First-principles data

beta-Si3N4, input structure in space group P63/m by r2SCAN meta-GGA → one-third of the trace of the high-frequency dielectric tensor 4.013; vs experiment: electronic permittivity 4
rock-salt RbF by RPBE → one-third of the trace of the high-frequency dielectric tensor 1.961, isotropically averaged refractive index n(λ → ∞) 1.400, refractive index difference n_e − n_o 0.000; vs experiment: electronic permittivity 1.9 (NaCl type, infrared reflectivity oscillator fit), refractive index 1.398 (cubic, at 589 nm, 298 K)
zinc-blende AlAs by DFT-LDA → one-third of the trace of the high-frequency dielectric tensor 9.545, isotropically averaged refractive index n(λ → ∞) 3.090, refractive index difference n_e − n_o 0.000; vs experiment: electronic permittivity 8.16 (sphalerite, extrapolated to high frequency), refractive index 3.3 (zincblende, at 500 nm)
ZnSe in F-43m, on the lattice of ZnS by DFT (PBEsol) → one-third of the trace of the high-frequency dielectric tensor 7.169, isotropically averaged refractive index n(λ → ∞) 2.677, refractive index difference n_e − n_o 0.000; vs experiment: unstrained ZnSe (cubic, F-43m): electronic permittivity 5.9, refractive index 2.6 (single crystal, at 633 nm)